First-principles data

TiZrO4 (I-4m2)
functional: r²SCAN
cell volume per atom: 13 Å3/atom

double perovskite caesium silver antimony chloride
functional: revPBE+D3(BJ)
cell volume per atom: 31 Å3/atom
experiment: volume = 30.32 Å³/atom (213 K, diffraction)

Cu4Sc3Y (Im-3m)
functional: PET-MAD-S 1.6 (machine-learned potential)
cell volume per atom: 18 Å3/atom

Ga4Ag4S6TeSe (P1)
functional: PET-OMat-S (machine-learned potential)
cell volume per atom: 24 Å3/atom

Al3Ga2InSb6 (C2)
functional: GGA-PBE
cell volume per atom: 31 Å3/atom

rock-salt lead monoselenide (Fm-3m)
functional: GGA-PBEsol
cell volume per atom: 28 Å3/atom
experiment: volume = 28.71 Å³/atom (diffraction)

WIn5AlO12 (P1)
functional: GGA-PBEsol
cell volume per atom: 12 Å3/atom

Ti2GeSi3 (C2)
functional: GGA-PBE
cell volume per atom: 15 Å3/atom

In6P4SbAs (C222)
functional: GFN1-xTB (tight binding)
cell volume per atom: 28 Å3/atom

Se7S (Cm)
functional: PBE+D3(BJ)
cell volume per atom: 23 Å3/atom

InNaS2 (R-3m)
functional: PET-OMat-S (machine-learned potential)
cell volume per atom: 22 Å3/atom
experiment: volume = 20.76 Å³/atom (diffraction)

Ru3NiPt2Al6 (Cmmm)
functional: r²SCAN
cell volume per atom: 13 Å3/atom